{"formula": "RhZr₂", "sg": "I4/mcm, tetragonal", "case": "(001)-plane biaxial strain: -0.75%", "xc": "r²SCAN", "strain normal to the (001) plane [%]": 0.843}
{"formula": "GeSSe", "case": "sheet, +3% biaxial strain in its plane", "xc": "GGA-PBEsol", "remark": "doubtful", "ionization potential [eV]": 6.3}
{"formula": "thallium tetrafluoroaluminate (TlAlF₄)", "sg": "I4/mcm, tetragonal", "case": "(110)-plane biaxial strain: -0.75%", "xc": "GGA-PBEsol", "energy relative to the unstrained cell [meV/atom]": 0.812, "mean in-plane stress, positive in tension [GPa]": -1.075}
{"formula": "CMn₃Sn", "sg": "Pm-3m, cubic", "case": "(001)-plane biaxial strain: +1%", "xc": "PET-OMat-S (machine-learned potential)", "energy relative to the unstrained cell [meV/atom]": 1.952, "mean in-plane stress, positive in tension [GPa]": 2.475}
{"formula": "C₂MoZr", "sg": "P4/mmm, tetragonal", "xc": "GGA-PBEsol", "volume [Å³ per atom]": 11}
{"formula": "FeB-type titanium monosilicide", "case": "(001)-plane biaxial strain: +0.75%", "xc": "r²SCAN", "calculated band gap [eV]": 0.0, "experiment": "unstrained TiSi (Pnma): band gap = 0 eV (metallic, no gap)"}
{"formula": "GaIn₃SSe₃", "case": "two-dimensional structure, in-plane strain: -0.75%, biaxial", "xc": "r²SCAN", "energy relative to the unstrained cell [meV/atom]": 0.976, "mean in-plane stress, positive in tension [N/m]": -0.635}
{"formula": "Hf₃S₄Se₂", "sg": "P-3m1, trigonal", "case": "(0001)-plane biaxial strain: +2%", "xc": "rev-vdW-DF2", "volume [Å³ per atom]": 24}
{"formula": "Ni₂V", "sg": "I4/mmm, tetragonal", "xc": "GGA-PBEsol", "density of states within about 0.2 eV of the Fermi level [states/eV per atom]": 0.771, "mean Fermi velocity [10⁵ m/s]": 2.320}
{"formula": "Mn2SeO4", "sg": "Fddd", "xc": "r²SCAN", "net moment [μB per atom]": 0.0}
{"formula": "scandium tantalate (ScTaO₄)", "sg": "Cmc2₁, orthorhombic", "case": "(001)-plane biaxial strain: +2%", "xc": "GGA-PBEsol", "energy relative to the unstrained cell [meV/atom]": 8.849, "mean in-plane stress, positive in tension [GPa]": 6.053}
{"formula": "HfS₄Ti", "sg": "P-3m1, trigonal", "xc": "HSEsol", "calculated smallest direct gap [eV]": 1.091}
{"formula": "As₄GaIn₃", "sg": "Cm, monoclinic", "xc": "r²SCAN", "remark": "doubtful: so small a gap may close between the k-points", "calculated band gap [eV]": 0.1, "experiment": "In0.75Ga0.25As (alloy, F-43m): band gap = 0.57 eV (12 K, band-to-band photoluminescence peak)"}
{"formula": "Zn4TeSSe2", "sg": "P3m1", "case": "-2% biaxial strain in the (0001) plane", "xc": "r²SCAN", "mean electron mass [electron masses]": 0.15}
{"formula": "AlIn₃N₄", "sg": "Cm, monoclinic", "case": "(001)-plane biaxial strain: +0.75%", "xc": "r²SCAN", "longest distance from N to its first shell of neighbours [Å]": 2.226, "strain normal to the (001) plane [%]": -0.689}
{"formula": "Mg₄S₃Te", "sg": "Pm, monoclinic", "case": "under uniaxial strain of +1.5% in the [010] direction", "xc": "PET-MAD-S 1.6 (machine-learned potential)", "energy relative to the unstrained cell [meV/atom]": 0.899, "uniaxial stress, positive in tension [GPa]": 0.741}
{"formula": "NiPt₃Si₄", "sg": "Pm, monoclinic", "xc": "PET-MAD-S 1.6 (machine-learned potential)", "volume [Å³ per atom]": 14}
{"formula": "iron monoaluminide (FeAl)", "sg": "Pm-3m, cubic", "case": "(001)-plane biaxial strain: +1.2%", "xc": "GGA-PBEsol", "density of states within about 0.2 eV of the Fermi level [states/eV per atom]": 1.083, "mean Fermi velocity [10⁵ m/s]": 3.120, "spin polarisation near the Fermi level [%]": -74.59, "largest spin moment on one atom [μB]": 0.746, "energy relative to the unstrained cell [meV/atom]": 2.802, "mean in-plane stress, positive in tension [GPa]": 3.014, "experiment": "unstrained FeAl (Pm-3m): ordered moment = 0 μB (for Fe)"}
{"formula": "L12 Ni₃Pd", "xc": "WC", "volume [Å³ per atom]": 12}
{"formula": "β-Ti3Au", "sg": "Pm-3n", "case": "+2% biaxial strain in the (001) plane, other dimensions held", "xc": "EAM (force field)", "energy relative to the unstrained cell [meV/atom]": 11.01, "mean in-plane stress, positive in tension [GPa]": 4.593}
{"formula": "cubic antiperovskite Ba₃NSb", "xc": "GGA-PBE", "calculated band gap [eV]": 0.0}
{"formula": "Lu2Mn17C3", "sg": "R-3m", "xc": "GGA-PBE", "calculated gap between filled and empty bands at the mesh's k-points, which can be wider than the band gap (0 if under 0.1 eV) [eV]": 0.00}
{"formula": "Li3In", "sg": "Fm-3m", "xc": "GGA-PBE", "bulk modulus [GPa]": 25}
{"formula": "quartz-type gallium arsenate", "case": "under uniaxial strain of -1.6% in the [11-20] direction", "xc": "GGA-PBEsol", "remark": "doubtful", "hole mass (harmonic mean over directions) [m_e]": 5.518}
{"formula": "KNaNb₂O₆", "sg": "R3, rhombohedral", "xc": "AM05", "remark": "doubtful", "hole mass (harmonic mean over directions) [m_e]": 1.637}
{"formula": "hexagonal GST", "sg": "P-3m1, trigonal", "xc": "rVV10", "remark": "without LO-TO splitting", "top optical phonon [cm⁻¹]": 158, "experiment": "Ge2Sb2Te5 (alloy, P-3m1): highest zone-centre phonon = 173.4 cm⁻¹ (Raman scattering at 633 nm)"}
{"formula": "GePt₂Si", "sg": "P4/mmm, tetragonal", "xc": "GGA-PBE", "volume [Å³ per atom]": 16}
{"formula": "zinc-blende cadmium telluride", "sg": "F-43m, cubic", "case": "under uniaxial strain of +2.4% in the [001] direction", "xc": "PBE+D3(BJ)", "energy relative to the unstrained cell [meV/atom]": 1.116, "uniaxial stress, positive in tension [GPa]": 0.476}
{"formula": "GeO₈Zr₃", "sg": "Amm2, orthorhombic", "xc": "r²SCAN", "volume [Å³ per atom]": 11, "experiment": "GeO8Zr3 (I-42m): volume = 10.91 Å³/atom (diffraction)"}
{"formula": "Fe₂PdPt", "sg": "Pmm2, orthorhombic", "case": "ferromagnetic (010) sheets with alternating magnetization", "xc": "r²SCAN", "net moment [μB per atom]": 0.1}
{"formula": "CaCO3", "sg": "Pnma", "case": "+1.6% biaxial strain in the (001) plane", "xc": "PBE+D3", "calculated band gap [eV]": 4.8}
{"formula": "germanium dioxide (GeO₂)", "sg": "I4₁/amd, tetragonal", "xc": "PET-OMat-S+D3(BJ) (machine-learned potential)", "volume [Å³ per atom]": 11, "experiment": "GeO2 (P42/mnm): volume = 9.23 Å³/atom (diffraction)"}